DFT results

When AmF2O2Rb in R-3m is calculated with PBEsol, the unit cell dimension a is 4.231 Å, the c-axis lattice parameter is 19.79 Å, the crystal density is 6.474 g cm⁻³, the average nearest-neighbor distance is 2.208 Å and the minimum first-shell coordination distance d_min of Rb is 2.850 Å. We ran HSE06 on Ca3Al2In4 in C2/m (remark: doubtful: this method may have relaxed the cell to another structure than the given one) and found that its volume is 26.2 Å³/atom. We ran DD-PBE0 on stishovite (O2Si) and found that its computed E_g is 9.22 eV. When it is measured, the optical gap is 8.75 eV (single crystal, 290 K, optical absorption threshold). When Ir3Ag4Cu in P2/m is calculated with PBEsol, the heat of formation is 0.43 eV/atom. We ran r2SCAN on AgNi4Ti in F-43m (at a pressure of 10 GPa) and found that its R(589 nm) is 61.76 %, its optical constant n at 589 nm is 2.851, its imaginary part of the refractive index at 589 nm is 3.872, its optical constant n at 193 nm is 1.002 and its imaginary part of the refractive index at 193 nm is 1.957. We ran r2SCAN+D3(BJ) on Al3F4S4Sc in P3m1 and found that its c33 is 22.14 GPa, its c44 is 10.91 GPa and its isotropic Poisson ratio (VRH) is 0.305. When rock-salt BrLi is calculated with PBEsol, the crystal density is 3.643 g cm⁻³, the average nearest-neighbor distance is 2.705 Å, the unit cell dimension a is 5.410 Å and the smallest separation between any lithium atom and another atom is 2.705 Å. Measurements on it find a density of 3.46 g/cm³ (theoretical density) and a = 5.5 Å (rock-salt, powder X-ray diffraction). When Ag2HgS2Se2Sn in C2 is calculated with r2SCAN, the volume is 26.4 Å³/atom.